First-principles data

When Sr2FeRuO6 (Fm-3m) is calculated with LAK, the calculated bandgap is 0.43 eV. We ran sX-LDA on a two-dimensional structure of SnAt₂ (two monolayers in the same orientation, astatine above astatine) and found that its calculated bandgap is 1.87 eV. We ran DD-RSH-CAM on SnSeS (Pc, no. 7) ((2+2) SL) (remark: doubtful: differences from other cells or methods may come from unequal k-meshes, smearings or other settings) and found that its calculated bandgap is 3.11 eV. In experiments on SnSeS (alloy, P-3m1), the band gap is 1.59 eV (nanostructure, diffuse reflectance). We ran PBEsol+DMFT on Y₆HfTiO₂ (Pmma, no. 51) ((2+2) SL) and found that its calculated bandgap is 0.00 eV. When Ba4AgAuO4F2 (C2/m) is calculated with HISS+SOC, the calculated bandgap is 4.05 eV. When a two-dimensional structure of Po₂Bi₂S (2L, θ = 180°, Po atop Po) is calculated with rev-vdW-DF2, the calculated bandgap is 0.41 eV. We ran HSE06 on Ti3Pb (Pm-3n) and found that its calculated bandgap is 0.00 eV. We ran WC on GeSi₃ (I-42d, no. 122) and found that its calculated bandgap is 0.46 eV. We ran HSE06 on Nb₅RuGe₂ (P-4m2, no. 115) and found that its calculated bandgap is 0.00 eV. We ran HSE06 on Cu₂ScAlO₄ (R-3m, no. 166) ((2+2) SL) and found that its calculated bandgap is 3.38 eV. When Na₂Cu₂BrClI₂ (P3m1, no. 156) ((2+2) SL) is calculated with HSE06, the calculated bandgap is 2.60 eV. When TaV₅ (P-3m1, no. 164) is calculated with LDA, the calculated bandgap is 0.00 eV. We ran HSE06 on tetragonal barium metatitanate and found that its calculated bandgap is 3.33 eV. Experiment gives it a band gap of 3.3 eV (n-type). When Ni4In3Sn3 (P2/m) (1 + 1 superlattice) is calculated with HISS, the calculated bandgap is 0.00 eV. We ran r2SCAN on Y₄O (C2/c, no. 15) and found that its calculated bandgap is 0.00 eV. We ran MVS on MgSiSb₂ (I-42d, no. 122) and found that its calculated bandgap is 1.46 eV. When YSiGe (P2/c, no. 13) ((2+2) SL) is calculated with PBEsol, the calculated bandgap is 0.00 eV. When CsAuHgTe₂ (Cmme, no. 67) is calculated with MS2, the calculated bandgap is 0.93 eV. When 2H β-CuCNS is calculated with B1WC, the calculated bandgap is 3.47 eV. Experimentally, it has a band gap of 3.6 eV. When a two-dimensional structure of In₂SeS is calculated with GLLB-SC, the calculated bandgap is 2.98 eV. We ran HISS on ZnSnGePAs (P1) and found that its calculated bandgap is 0.58 eV. When CoNiGa₂ (P4/mmm, no. 123) ((1+1) SL) is calculated with HSE06, the calculated bandgap is 0.00 eV. We ran BEEF-vdW on Ta₃Ti₃WIr₅ (Cmm2, no. 35) ((1+1) SL) and found that its calculated bandgap is 0.00 eV. We ran WC on TaTiW₂ (P4/mmm, no. 123) ((1+1) SL) and found that its calculated bandgap is 0.00 eV.